Calculated properties

r2SCAN run on Zn5Mg7Ba (Imm2) finished: bulk modulus = 47 GPa
r2SCAN run on Pt2IrNi (R3m) finished: bulk modulus = 265 GPa
r2SCAN run on YCu (Pm-3m) finished: bulk modulus = 75 GPa; vs experimental value: bulk modulus = 70.1 GPa (single crystal, from measured single-crystal elastic constants)
r2SCAN run on AlAuBaGe2 (I4mm) finished: bulk modulus = 70 GPa
r2SCAN run on Zn2Rh (Cmcm) finished: bulk modulus = 162 GPa
r2SCAN+U run on TaTi2O6 (C2/m) finished: bulk modulus = 246 GPa
r2SCAN run on PtCoCaGe2 (I-4m2) finished: bulk modulus = 100 GPa
r2SCAN run on NpOS (P4/nmm) finished: bulk modulus = 137 GPa
r2SCAN+rVV10 run on NbSe2Cl2 (P-1) finished: bulk modulus = 30 GPa
r2SCAN run on AgAu2 (I4/mmm) finished: bulk modulus = 137 GPa
r2SCAN+rVV10 run on C9H7N3OS (P-1) finished: bulk modulus = 13 GPa
r2SCAN+rVV10 run on C8H8N4O2S (Cc) finished: bulk modulus = 11 GPa
r2SCAN run on Rh5Mo (Cmmm) finished: bulk modulus = 283 GPa
r2SCAN+U run on IrFeZnO6 (P-31c) finished: bulk modulus = 137 GPa
r2SCAN run on tellurohauchecornite (Ni9BiTeS8) finished: bulk modulus = 95 GPa
r2SCAN+U run on MnH2P2O7 (C2/c) finished: bulk modulus = 63 GPa
r2SCAN run on SnAu3Ca4 (Pmm2) finished: bulk modulus = 49 GPa
r2SCAN run on ZnNi4La2Si3 (P-4m2) finished: bulk modulus = 125 GPa
r2SCAN run on Sr2Rh9B6 (P6/mmm) finished: bulk modulus = 195 GPa
r2SCAN run on Ga3Ni12Nb (P4/mmm) finished: bulk modulus = 210 GPa
r2SCAN run on RuSbAs (Pmn21) finished: bulk modulus = 142 GPa
r2SCAN run on antifluorite diberyllium carbide finished: bulk modulus = 207 GPa
r2SCAN+rVV10 run on ordered SrTe0.8S0.2 (I4/mmm) finished: bulk modulus = 38 GPa
r2SCAN run on PtRhNiMo (I-4m2) finished: bulk modulus = 282 GPa